Calculated properties

N (Cmcm, #63) (+3% strain along the [010] axis, no transverse cell relaxation) was studied in B1WC, where its theoretical band gap equals 9.27 eV. Experiment gives N2 (Pa-3) an optical gap of 8.5 eV (film, 6 K, VUV absorption). CsLi2F3 (I4/mmm) was studied in DFT-PBEsol, where its theoretical band gap equals 7.18 eV. Within PBE0-1/3+SOC, MgBe2SeS2 (Cc, #9) (+2.4% strain along the [001] axis, no transverse cell relaxation) is found to have a theoretical band gap of 5.08 eV. ordered Si0.5Ge0.5 (P-6m2, #187) ((0001)-plane biaxial strain: +0.5%) was studied in DFT-PBEsol, where its theoretical band gap equals 0.29 eV. Measurements on Si0.5Ge0.5 (alloy, amorphous) find an optical gap of 1.43 eV (film, hydrogenated a-Si,Ge:H, about 50 at.% Ge, magnetron sputtered, Tauc plot). Within r2SCAN+D3(BJ)+SOC, CuAl2AsS2 (I-4m2, #119) (lattice parameters set to CuGa2AsS2 values) is found to have a theoretical band gap of 1.32 eV. Within mBJ, ordered Ba0.5Ca0.5As (P-6m2, #187) (uniaxially strained by +1% along [1-100]) is found to have a theoretical band gap of 0.64 eV. TiMoRu2 (Cmcm, #63) (lattice parameters set to TiTaRu2 values) was studied in DFT-PBEsol, where its theoretical band gap equals 0.00 eV. Ti4AgAl3 (I4/mmm, #139) (lattice parameters set to Sc4AgAl3 values) was studied in hybrid DFT (HSE06), where its theoretical band gap equals 0.00 eV. Within HSE06+D3, ZrTiSnSe6 (P3m1) (+1.5% uniaxial strain along [0001], other dimensions held) is found to have a theoretical band gap of 0.71 eV. Sc2TiCu3 (Cmmm, #65) was studied in HSE03, where its theoretical band gap equals 0.00 eV. CaSnWO6 (P312, #149) was studied in DFT (r2SCAN), where its theoretical band gap equals 3.07 eV. Ga3AlAs2Sb2 (P3m1) (-3% biaxial strain in the (11-20) plane) was studied in optB88-vdW, where its theoretical band gap equals 0.00 eV. ScPd4AlGa2 (P4/mmm, #123) was studied in hybrid DFT (HSE06), where its theoretical band gap equals 0.00 eV. Within HSE06+D3, As2Se3 (P-3m1, #164) ((0001)-plane biaxial strain: +1.6%) is found to have a theoretical band gap of 0.81 eV. Experiment gives unstrained As2Se3 (amorphous) an optical gap of 1.76 eV (300 K, liquid quenched). Within DD-r2SCANH, LiYRhSb (F-43m, #216) (lattice parameters set to LiScRhSb values) is found to have a theoretical band gap of 1.32 eV. ZrPdTe4 (P-3m1, #164) was studied in hybrid DFT (HSE06), where its theoretical band gap equals 0.00 eV. ZnCN2 (I-42d, #122) was studied in revM11, where its theoretical band gap equals 9.98 eV. In experiments on it, the band gap is 4.32 eV (indirect gap). Within hybrid DFT (HSE06), KAuH2 (Immm, #71) is found to have a theoretical band gap of 1.43 eV. Within hybrid DFT (HSE06), Ga3PAs2 (P3m1) (+1.5% uniaxial strain along [0001], other dimensions held) is found to have a theoretical band gap of 1.57 eV. Within LAK, FeB-type HfSi (Pnma) (+1% biaxial strain in the (100) plane) is found to have a theoretical band gap of 0.00 eV. Within hybrid DFT (HSE06), TaV2MoO6 (R3, #146) (at a pressure of 5 GPa) (remark: doubtful) is found to have a theoretical band gap of 1.94 eV. CaV2O6 (C2/m, #12) (uniaxially strained by +0.5% along [001]) was studied in hybrid DFT (HSE06), where its theoretical band gap equals 4.51 eV. Cs2K3NaH4F2 (C2, #5) ((001)-plane biaxial strain: +1.5%) was studied in DD-PBE0, where its theoretical band gap equals 6.06 eV. ZrAgGa2 (P4/mmm) (at 6 GPa) was studied in DFT (r2SCAN), where its theoretical band gap equals 0.00 eV.